Calculated properties

PBE gives CuNbO₃ (No. 167) (-1% uniaxial strain parallel to [112̄0]) a calculated direct gap Eg,dir of 0.377 eV. In experiments on unstrained CuNbO3 (C2/m), the smallest direct gap is 2.09 eV (powder, diffuse reflectance). HSE06@PBE gives K2GaBO4 (F-43m) (at 5 GPa) a calculated direct gap Eg,dir of 5.496 eV. PBE0@PBE gives WMo₂Se₆ (No. 156) a calculated direct gap Eg,dir of 2.503 eV. GW (G0W0@PBE) gives TiSiO4 (Cmmm) a calculated direct gap Eg,dir of 2.870 eV.